## Ga2Al2Sb3P (space group P3m1), +3% biaxial strain in the (0001) plane
HSE06 results
remark: doubtful: it includes the strain energy of another functional's geometry
strain energy: 16.46 meV atom⁻¹

## WS₃ (space group Pm-3m), (111) biaxial strain, ε = +1.2%
PBEsol results
volume per atom: 25.3 Å3/atom

## rutile MnO₂, (001) biaxial strain, ε = -1%
PBEsol results
calculated energy gap: 0.00 eV
measured: unstrained MnO2 (β, P42/mnm): band gap 0.26 eV

## ordered Mg₀.₇₅Cd₀.₂₅O (space group Cm), external pressure of 2 GPa
LDA results
me*: 0.28 m0

## Ni₂AuIn₃ (space group Cccm)
SevenNet-l3i5 (machine-learned potential) results
bulk elastic modulus: 100 GPa

## AuAgHg2 (space group Pmm2), -2.25% biaxial strain in the (001) plane, other dimensions held
PBE results
DOS at the Fermi level: 0.315 states/eV per atom

## Cr₂Se₃ (space group R-3), uniaxially strained by +2.25% along [0001], zero transverse strain
HSE06 results
largest single-site spin moment (m_max): 3.082 μ_B
measured: unstrained Cr2Se3 (R-3): ordered moment 2.6 μB (for Cr, 6.5 K, quoted from the magnetic structure study of Adachi et al.)

## AlB4N4P (space group R3m), +1.5% biaxial strain in the (0001) plane, other dimensions held
PBE results
mean NN distance: 1.642 angstrom
smallest first-neighbour distance of phosphorus: 1.840 angstrom
longest center-to-vertex distance in the P coordination polyhedron: 1.973 angstrom

## CdSiO₃ (space group R-3), external pressure of 2 GPa
PBE results
mass per unit volume: 5.908 g cm⁻³
mean NN distance: 1.879 angstrom
min. NN distance for Cd: 2.186 angstrom
measured: CdSiO3 (phase not stated) at ambient pressure: density 4.928 g/cm³

## Sr₂PbHfO₆ (space group P4/mmm), external pressure of 8 GPa
PBEsol results
volume per atom: 13.7 Å3/atom

## NaLiS2 (space group P3m1), -1.5% biaxial strain in the (0001) plane
PBEsol results
(0001) out-of-plane strain: 0.532 %

## 6H-SiC (space group P6₃mc), initialized in form 1 of P63mc
PET-OMAD-S (machine-learned potential) results
energy per atom referenced to the P3m1 structure: -0.03 meV atom⁻¹